We ran r²SCAN on RuPtNi2Ge2 (P4mm) and found that its volume is 13.3 Å³ per atom.
When ScZrPd6 (No. 123) is calculated with optB88-vdW, the calculated band gap is 0.00 eV.
We ran r²SCAN on scheelite ScVO4 (biaxially strained by -0.75% in the (001) plane) and found that its volume is 10.3 Å³ per atom. In experiments on unstrained ScVO4 (I41/amd), the volume is 11.72 Å³/atom (diffraction).
When BaSr3Mg2As4 (No. 8) is calculated with PBEsol (remark: doubtful), the mean electronic relative permittivity is 9.123 and the long-wavelength refractive index (mean over directions) is 3.020.
When HfNbC (No. 69) is calculated with PBEsol (remark: without LO-TO splitting), the top optical phonon is 501 cm⁻¹.
When ordered In0.25Ga0.75Sb (No. 156) is calculated with PBEsol (remark: doubtful), the lattice thermal conductivity along the c axis at 300 K is 8.253 W/(m K).
When ZrRh2Ag (No. 123) is calculated with HSE06, the bulk modulus is 189 GPa.
We ran r²SCAN on MgScNO (No. 123) and found that its lattice constant a is 3.115 Å, its lattice constant c is 4.370 Å, its density is 3.886 g/cm³, its mean distance to the nearest neighbour is 2.185 Å, its shortest distance from Mg to its first shell of neighbours is 2.185 Å and its longest distance from Mg to its first shell of neighbours is 2.203 Å.
When ordered RuAl0.5Ga0.5 (No. 123) is calculated with LDA (VWN), the density of states within about 0.2 eV of the Fermi level is 0.823 states/eV per atom and the mean Fermi velocity is 4.737 10⁵ m/s.
When Hf2NbAu (No. 123) is calculated with MS1, the calculated band gap is 0.00 eV.
When AuSn (No. 187) is calculated with N12, the lowest optical phonon at the zone centre (negative if imaginary) is 89.94 cm⁻¹.
We ran WC on antiperovskite Lu3InN (No. 221) and found that its density of states within about 0.2 eV of the Fermi level is 0.366 states/eV per atom.
When Sn2AsSe (No. 166) is calculated with HSE06, the energy of formation is -0.16 eV per atom.
We ran LDA on ZrNi2Si2 (No. 139) (using the TaNi2Si2 cell parameters) and found that its density of states within about 0.2 eV of the Fermi level is 0.711 states/eV per atom.
When Ba4Sn3O10 (No. 139) is calculated with MACE-MPA-0 (machine-learned potential), the elastic constant C44 is 58.78 GPa, the Poisson's ratio (Hill average) is 0.261, the longitudinal speed of sound in a polycrystal is 5.539 km/s, the transverse speed of sound in a polycrystal is 3.149 km/s and the elastic Debye temperature is 416.9 K.
We ran PET-OMat-S (machine-learned potential) on Y3Ru2Cu (No. 123) and found that its bulk modulus is 91 GPa.